At the HSE06+BSE level, H4NF [P-43m] (+3% shear strain between [110] and [001]) shows a binding energy E_bind of the lowest momentum-direct exciton of 1.095 eV, an EX (lowest bright state) of 7.472 eV and an index of refraction n at a wavelength of 589 nm accounting for electron-hole attraction of 1.613. Experiment gives unstrained H4NF (solid, P63mc) a refractive index of 1.315 (at 589 nm, hexagonal). At the HSE06+BSE level, AcCsF₄ [P4/mmm, #123] (+3% [001] uniaxial strain, lateral dimensions fixed) shows a binding energy E_bind of the lowest momentum-direct exciton of 1.168 eV and an index of refraction n at a wavelength of 589 nm accounting for electron-hole attraction of 1.595. According to HSE06+BSE, BaFBr [P-6m2] has a binding energy E_bind of the lowest momentum-direct exciton of 0.625 eV, an EX (lowest bright state) of 4.958 eV and an index of refraction n at a wavelength of 589 nm accounting for electron-hole attraction of 1.929. Experimentally, BaFBr (P4/nmm) has a refractive index of 1.738 (powder, at 589 nm, in the basal plane, grain immersion in white light). At the HSE06+BSE level, Cl₃F₃RaSn [P1, #1] shows a binding energy E_bind of the lowest momentum-direct exciton of 1.946 eV, an EX (lowest bright state) of 3.878 eV and an index of refraction n at a wavelength of 589 nm accounting for electron-hole attraction of 1.736. At the HSE06+BSE level, BaCN2 [C2/m] shows a binding energy E_bind of the lowest momentum-direct exciton of 0.738 eV and an index of refraction n at a wavelength of 589 nm accounting for electron-hole attraction of 1.939. According to HSE06+BSE, β-cristobalite O₂Si [I-42d, #122] (+0.8% equibiaxial strain in (001)) has a binding energy E_bind of the lowest momentum-direct exciton of 1.386 eV and an index of refraction n at a wavelength of 589 nm accounting for electron-hole attraction of 1.546. Experiment gives unstrained O2Si (amorphous) a refractive index of 1.46 (infrared). Experiment gives unstrained O2Si (α-quartz, P3121) an exciton binding energy of 0.6 eV (single crystal, approximate, absorption edge minus first exciton peak). According to HSE06+BSE, Cl₃SnTl [R-3, #148] has a binding energy E_bind of the lowest momentum-direct exciton of 0.744 eV and an index of refraction n at a wavelength of 589 nm accounting for electron-hole attraction of 2.351. At the G0W0+BSE level, AgCl₆CsSn [P312, #149] (+4.5% [11-20]/[1-100] shear strain) shows a binding energy E_bind of the lowest momentum-direct exciton of 1.524 eV and an index of refraction n at a wavelength of 589 nm accounting for electron-hole attraction of 1.664. According to HSE06+BSE, LiNbO₆Sc₂ [R3, #146] has a binding energy E_bind of the lowest momentum-direct exciton of 1.137 eV, an EX (lowest bright state) of 4.587 eV and an index of refraction n at a wavelength of 589 nm accounting for electron-hole attraction of 2.213. According to HSE06+BSE, BaO₆Ta₂ [C2/m, #12] has a binding energy E_bind of the lowest momentum-direct exciton of 1.031 eV and an index of refraction n at a wavelength of 589 nm accounting for electron-hole attraction of 2.035. At the HSE06+BSE level, NaZnAsO4 [I-4] (+2% uniaxial strain along [100]) shows a binding energy E_bind of the lowest momentum-direct exciton of 0.721 eV, an EX (lowest bright state) of 4.469 eV and an index of refraction n at a wavelength of 589 nm accounting for electron-hole attraction of 1.784. At the HSE06+BSE level, NaO₅PZr [C2/c, #15] shows a binding energy E_bind of the lowest momentum-direct exciton of 1.642 eV, an EX (lowest bright state) of 4.626 eV and an index of refraction n at a wavelength of 589 nm accounting for electron-hole attraction of 1.865. At the HSE06+BSE level, RbAsS2 [Cc] (+2% biaxial strain in the (010) plane, other dimensions held) shows a binding energy E_bind of the lowest momentum-direct exciton of 1.039 eV and an EX (lowest bright state) of 1.830 eV. At the HSE06+BSE level, AsInO₄ [I-4, #82] shows a binding energy E_bind of the lowest momentum-direct exciton of 1.418 eV, an EX (lowest bright state) of 3.940 eV and an index of refraction n at a wavelength of 589 nm accounting for electron-hole attraction of 1.753. At the HSE06+BSE level, O₈RbS₂Sc [P-3m1, #164] shows a binding energy E_bind of the lowest momentum-direct exciton of 1.457 eV, an EX (lowest bright state) of 5.104 eV and an index of refraction n at a wavelength of 589 nm accounting for electron-hole attraction of 1.675. Measurements on O8RbS2Sc (phase not stated) find a refractive index of 1.553 (single crystal, at 589 nm, greatest principal value). At the HSE06+BSE level, InNbO₄ [Pnc2, #30] (-1.2% equibiaxial strain in (001)) shows a binding energy E_bind of the lowest momentum-direct exciton of 0.622 eV, an EX (lowest bright state) of 4.539 eV and an index of refraction n at a wavelength of 589 nm accounting for electron-hole attraction of 2.316.